* BiAs in #160: PET-OMAD-S (machine-learned potential) (remark: without LO-TO splitting) top zone-centre optical mode 148 cm⁻¹
* Pb₂ScNbO₆ in #38: MACE-MPA-0 (machine-learned potential) (remark: without LO-TO splitting) top zone-centre optical mode 696 cm⁻¹
* MgY₂Te₄ in #187: DFT-LDA (remark: without LO-TO splitting) top zone-centre optical mode 248 cm⁻¹
* IrOTe in #156: MACE-MPA-0 (machine-learned potential) (remark: without LO-TO splitting) top zone-centre optical mode 273 cm⁻¹
* AgCoO₂ in #166, +4.5% [0001]/[112̄0] shear strain: DFT (PBEsol) (remark: without LO-TO splitting) top zone-centre optical mode 624 cm⁻¹
* ZrSi₅N₈ in #6: GFN1-xTB (tight binding) (remark: without LO-TO splitting) top zone-centre optical mode 948 cm⁻¹
* PdF₂ in #136, fixed NiF₂ cell: PET-OMat-S (machine-learned potential) (remark: without LO-TO splitting) top zone-centre optical mode 615 cm⁻¹
* Ba₂TiPbO₆ in #225: PBEsol+U (remark: without LO-TO splitting) top zone-centre optical mode 742 cm⁻¹
* CdMnSe₂ in #122: SevenNet-0 (machine-learned potential) (remark: without LO-TO splitting) top zone-centre optical mode 210 cm⁻¹
* Ge₃Si in #160, -3% biaxial strain in (101̄0), no Poisson relaxation: GFN1-xTB (tight binding) (remark: without LO-TO splitting) top zone-centre optical mode 363 cm⁻¹
* wurtzite GaSb in #186, (101̄0) in-plane biaxial strain of -1%: PET-OMAD-S (machine-learned potential) (remark: without LO-TO splitting) top zone-centre optical mode 218 cm⁻¹; vs experimental value: GaSb (F-43m): highest zone-centre phonon 226 cm⁻¹ (by Raman scattering, on a bulk sample)
* CaAu₂In in #225, fixed YAu₂In cell: PET-OMAD-S (machine-learned potential) (remark: without LO-TO splitting) top zone-centre optical mode 207 cm⁻¹
* CdZn₃STe₃ in #6: PET-OMat-S (machine-learned potential) (remark: without LO-TO splitting) top zone-centre optical mode 277 cm⁻¹
* Na2As2SnS6 in P-3: SevenNet-0 (machine-learned potential) (remark: without LO-TO splitting) top zone-centre optical mode 359 cm⁻¹
* TiSi in Cmmm, +2.4% biaxial strain in the (100) plane: DFT (PBE) (remark: without LO-TO splitting) top zone-centre optical mode 330 cm⁻¹
* Sn₃Ge₄Si₃ in #8: MACE-MPA-0 (machine-learned potential) (remark: without LO-TO splitting) top zone-centre optical mode 358 cm⁻¹
* Zn₂SSe in #156: PET-OMat-S+D3(BJ) (machine-learned potential) (remark: without LO-TO splitting) top zone-centre optical mode 332 cm⁻¹
* vacancy-ordered double perovskite Rb₂PtI₆, (001) in-plane biaxial strain of +3%: r2SCAN meta-GGA (remark: without LO-TO splitting) top zone-centre optical mode 177 cm⁻¹
* MgMn₂Te₃ in #164: SevenNet-l3i5 (machine-learned potential) (remark: without LO-TO splitting) top zone-centre optical mode 156 cm⁻¹
* Hf₃Zr₂N₅ in #71: SevenNet-l3i5 (machine-learned potential) (remark: without LO-TO splitting) top zone-centre optical mode 508 cm⁻¹
* PbSnO₃ in #38, (010) in-plane biaxial strain of +2.25%: PET-MAD-S 1.6 (machine-learned potential) (remark: without LO-TO splitting) top zone-centre optical mode 629 cm⁻¹
* SiGe in P-6m2, +1.6% uniaxial strain along [11-20], other dimensions held: GFN1-xTB (tight binding) (remark: without LO-TO splitting) top zone-centre optical mode 421 cm⁻¹; vs experimental value: Si0.5Ge0.5 (diamond-type random alloy, Fd-3m): highest zone-centre phonon 490 cm⁻¹ (film, 300 K, Raman scattering)
* rock-salt PbSe in #225: PET-OMAD-S (machine-learned potential) (remark: without LO-TO splitting) top zone-centre optical mode 50 cm⁻¹; vs experimental value: zone-centre TO phonon 44 cm⁻¹ (300 K)
* In₂GaAlO₆ in #8: SevenNet-0 (machine-learned potential) (remark: without LO-TO splitting) top zone-centre optical mode 715 cm⁻¹